DFT results

formula; space group; case; experimental value; functional; remark; result
BaPbSn2O6; #123; -; -; MACE-MPA-0 (machine-learned potential); -; "C44 77.47 GPa; Poisson's ratio (Hill) 0.258; polycrystalline longitudinal sound velocity 5.554 km/s; shear sound speed (polycrystalline) 3.171 km/s; Debye temperature from elastic wave velocities 431.9 K"
BeHgSi2As4; I-4; -; -; MACE-MPA-0 (machine-learned potential); -; "C44 38.25 GPa; Poisson's ratio (Hill) 0.316; polycrystalline longitudinal sound velocity 4.572 km/s; shear sound speed (polycrystalline) 2.372 km/s; Debye temperature from elastic wave velocities 281.5 K"
HgTe; #181; -; "HgTe (F-43m): Poisson's ratio = 0.344 (isotropic average of measured elastic constants), longitudinal speed of sound = 2.76 km/s (298 K); HgTe (sphalerite, F-43m): Debye temperature = 141 K"; Stillinger-Weber (force field); -; "C44 4.89 GPa; Poisson's ratio (Hill) 0.440; polycrystalline longitudinal sound velocity 2.662 km/s; shear sound speed (polycrystalline) 0.874 km/s; Debye temperature from elastic wave velocities 93.97 K"
Rb2PdNiH6; #164; lattice parameters set to K2PdNiH6 values; -; MACE-MPA-0 (machine-learned potential); -; "C44 9.06 GPa; Poisson's ratio (Hill) 0.331; polycrystalline longitudinal sound velocity 3.930 km/s; shear sound speed (polycrystalline) 1.976 km/s; Debye temperature from elastic wave velocities 277.1 K"
Hf2CrNi; P4/mmm; on the lattice of Hf2CrPt; -; SevenNet-0 (machine-learned potential); doubtful: it relaxed to a cell whose proportions differ from the given one's by over 8%; "C44 22.72 GPa; Poisson's ratio (Hill) 0.380; polycrystalline longitudinal sound velocity 3.797 km/s; shear sound speed (polycrystalline) 1.672 km/s; Debye temperature from elastic wave velocities 216.5 K"
BaYCo4P4; #123; at a pressure of 3 GPa; -; MACE-MPA-0 (machine-learned potential); -; "C44 64.46 GPa; Poisson's ratio (Hill) 0.279; polycrystalline longitudinal sound velocity 5.379 km/s; shear sound speed (polycrystalline) 2.976 km/s; Debye temperature from elastic wave velocities 395.6 K"
CdZn3S4; #115; -; -; MACE-MPA-0 (machine-learned potential); -; "C44 37.06 GPa; Poisson's ratio (Hill) 0.322; polycrystalline longitudinal sound velocity 4.884 km/s; shear sound speed (polycrystalline) 2.502 km/s; Debye temperature from elastic wave velocities 299.7 K"
Zr3Co2Cu3; P-62m; -; -; MACE-MPA-0 (machine-learned potential); -; "C44 52.75 GPa; Poisson's ratio (Hill) 0.336; polycrystalline longitudinal sound velocity 5.139 km/s; shear sound speed (polycrystalline) 2.554 km/s; Debye temperature from elastic wave velocities 338.7 K"
Co2MnPd; #129; -; -; PET-OMat-S (machine-learned potential); -; "C44 115.1 GPa; Poisson's ratio (Hill) 0.291; polycrystalline longitudinal sound velocity 5.186 km/s; shear sound speed (polycrystalline) 2.814 km/s; Debye temperature from elastic wave velocities 402.7 K"
Ni3CuIn2; #156; -; -; SevenNet-0 (machine-learned potential); -; "C44 51.80 GPa; Poisson's ratio (Hill) 0.417"
CsBiTe2; R3m; -; -; PET-MAD-S 1.6 (machine-learned potential); -; "C44 16.40 GPa; Poisson's ratio (Hill) 0.283; polycrystalline longitudinal sound velocity 2.652 km/s; shear sound speed (polycrystalline) 1.459 km/s; Debye temperature from elastic wave velocities 140.0 K"
Hg3S2Se; R3m; -; -; PET-OMat-S (machine-learned potential); -; "C44 13.82 GPa; Poisson's ratio (Hill) 0.343; polycrystalline longitudinal sound velocity 3.010 km/s; shear sound speed (polycrystalline) 1.470 km/s; Debye temperature from elastic wave velocities 161.5 K"
NpIr2Ge2; #139; -; -; SevenNet-l3i5 (machine-learned potential); -; "C44 16.47 GPa; Poisson's ratio (Hill) 0.392; polycrystalline longitudinal sound velocity 3.493 km/s; shear sound speed (polycrystalline) 1.470 km/s; Debye temperature from elastic wave velocities 188.7 K"
Li2CuCl3; #139; -; -; MACE-MPA-0 (machine-learned potential); -; "C44 22.28 GPa; Poisson's ratio (Hill) 0.312; polycrystalline longitudinal sound velocity 4.490 km/s; shear sound speed (polycrystalline) 2.348 km/s; Debye temperature from elastic wave velocities 303.4 K"
Au4TeSe5; #87; -; -; MACE-MPA-0 (machine-learned potential); -; "C44 16.12 GPa; Poisson's ratio (Hill) 0.367; polycrystalline longitudinal sound velocity 3.415 km/s; shear sound speed (polycrystalline) 1.566 km/s; Debye temperature from elastic wave velocities 187.3 K"
CaPt2AlGa; P4/nmm; on the lattice of CaPt2AlSi; -; PET-MAD-S 1.6 (machine-learned potential); -; "C44 36.00 GPa; Poisson's ratio (Hill) 0.402; polycrystalline longitudinal sound velocity 3.905 km/s; shear sound speed (polycrystalline) 1.583 km/s; Debye temperature from elastic wave velocities 203.4 K"